Formula & Symmetry & System & Functional & Remark & Result & measured \\
\hline
Ti3CrN4 & P4/mmm & B substituting for N (next to 6 Ti), 1 in 16 & PBEsol & - & DOS within ~0.4 eV of EF 0.426 states/eV per atom; near-EF spin polarization 10.86 %; total spin magnetic moment of the cell 8.614 μ_B; maximum site-projected spin moment 1.903 μ_B & - \\
trigonal In5BN4P2 & P3m1 & tin-for-indium substitution (Sn_In) (site 1 of 5), 1 in every 15 substituted & PBEsol & - & length of lattice vector a 3.547 Å; c lattice constant 17.97 Å; mean distance between the dopant and its 3 nearest neighbours 2.121 Å; relative change in volume per atom 0.663 % & - \\
alpha-germanium selenide & - & 2D slab, 2L & optB88-vdW & - & theoretical smallest direct gap 1.244 eV & GeSe (Pnma): smallest direct gap 1.52 eV (nanostructure, 4 layers, diffuse reflectance) \\
NiCu4 & - & (001) film, about 11 Å thick ({311} on the underlying cubic axes), with Ag for the outermost Cu & BLYP & - & theoretical band gap Eg 0.0 eV & - \\
tetragonal PbSn4Se5(110) surface & I4/mmm & 9.0 Å thick film & PBEsol & doubtful & surface energy 0.2 J m⁻² & - \\
cubic Zn4TeSe3 & P-43m & - & PBE & - & harmonic mean of the directional hole effective masses 0.196 mₑ; polycrystalline shear modulus in the Voigt-Reuss-Hill approximation 26.31 GPa; E_Hill 67.61 GPa; max. Γ phonon freq. (computed cell) 187.6 cm⁻¹; ZnTe–ZnSe mixing energy (F-43m endmembers as reference) 17.40 meV per atom & - \\
Na3SbS4 & I-43m & (001) surface, 10.7 Å film & r²SCAN & - & ⟨dNN⟩ 2.561 Å; separation of the film's two opposite outermost atomic planes 9.973 Å; shortest nearest-neighbor distance 2.337 Å & - \\
tetragonal MnFeNi2(110) surface & P4mm & 3.5 Å thick film & PET-OMat-S (machine-learned potential) & - & surface energy 2.3 J m⁻² & - \\